Calculated properties

compound & symmetry & system & expt. & method & remark & volume [Å3/atom] \\
\hline
cubic CsSnBr3 & Pm-3m & +0.8% biaxial strain in the (001) plane & - & PBEsol & - & 39.2 \\
BeAu$_2$ & I4/mmm, No. 139 & - & - & LDA & - & 13.8 \\
CrMoN$_2$ & P-3m1, No. 164 & P-3m1 configuration, 25% heteroatomic pairs & - & MACE-MPA-0 (machine-learned potential) & doubtful: the cells may differ in a second way, such as a distortion that only some of them made, so their differences needn't come from the stated change & 9.3 \\
ScInGa$_2$O$_6$ & R3, No. 146 & - & - & MACE-MPA-0+D3(BJ) (machine-learned potential) & - & 11.0 \\
Mg$_4$As$_2$Se & P-6m2, No. 187 & - & - & PBEsol+SOC & - & 27.1 \\
Au$_2$GaAlO$_4$ & P-3m1, No. 164 & - & - & PBE & - & 12.0 \\
In$_2$PAs & R3m, No. 160 & - & - & GFN1-xTB (tight binding) & - & 27.2 \\
Cd$_3$F$_2$Br$_2$Cl$_2$ & Fmmm, No. 69 & under uniaxial strain of -1% in the [001] direction & - & CHGNet 0.3.0 (machine-learned potential) & - & 30.0 \\
SrMgCuAs$_2$ & P3m1, No. 156 & - & - & PBEsol & - & 22.3 \\
Na2CoPbO4 & C2/m & - & - & PBEsol & - & 12.2 \\
RuAg & R-3m, No. 166 & - & - & LDA & doubtful & 14.6 \\
W$_2$MoReS$_8$ & Pmm2, No. 25 & -0.75% (010) biaxial strain & - & PBE+D3(BJ) & - & 17.1 \\
IrCu$_2$ & P-3m1, No. 164 & -1.5% (0001) biaxial strain & - & PBEsol & - & 12.2 \\
PtPdTe$_2$S$_2$ & P2/m, No. 10 & - & - & PBEsol & - & 21.1 \\
SnCSi14 & P-42m & - & - & PET-OMat-S (machine-learned potential) & - & 19.6 \\
Ti$_2$Fe$_4$SnC & P4/mmm, No. 123 & - & - & PBEsol & - & 11.4 \\
cubic perovskite SrHfO$_3$ & - & 4.5 GPa & - & LDA & - & 13.1 \\
dhcp Al & P6$_3$/mmc, No. 194 & - & Al (Fm-3m): volume 16.60 Å³/atom (diffraction) & MACE-MPA-0 (machine-learned potential) & - & 16.5 \\
MgAl2HfO6 & P-3m1 & - & - & PBEsol & - & 10.5 \\
ZrSn$_3$O$_6$ & P4/mmm, No. 123 & - & - & SevenNet-0 (machine-learned potential) & - & 14.3 \\
TaMo$_2$CN$_2$ & Cm, No. 8 & - & - & PET-OMat-S (machine-learned potential) & - & 10.5 \\
SnGe & Pmma & -1.6% uniaxial strain along [100] & - & PBEsol & - & 28.4 \\
KNaBi$_2$Hf$_4$O$_{12}$ & Pmm2, No. 25 & +0.5% (100) biaxial strain & - & PBEsol & - & 13.9 \\
RuIrO$_4$ & P2$_1$/c, No. 14 & -3% (001) biaxial strain & - & r2SCAN & - & 9.3 \\
normal spinel MgAl$_2$O$_4$ & - & -1% (001) biaxial strain & unstrained MgAl2O4 (Fd-3m): volume 9.87 Å³/atom (diffraction) & rigid-ion Morse (force field) & - & 9.3 \\
Cd$_3$MgS$_2$Se$_2$ & Cmm2, No. 35 & - & - & r2SCAN+D3(BJ) & - & 25.9 \\
InGaAl2P4 & Pm & - & - & PBE & - & 22.2 \\
SrH$_2$ & Fm-3m, No. 225 & - & SrH2 (Pnma): volume 14.93 Å³/atom (293 K, diffraction) & PBEsol & - & 16.2 \\
GeSiO$_4$ & Cmmm, No. 65 & - & - & PBE & - & 8.9 \\
SnSi3O8 & C2/m & - & - & PBEsol & - & 9.0 \\
YAlO$_3$ & Imma, No. 74 & - & YAlO3 (P63/mmc): volume 12.34 Å³/atom (diffraction) & PBE & - & 10.4 \\
GeSi$_7$ & Amm2, No. 38 & 3 GPa & - & Tersoff (force field) & - & 19.7 \\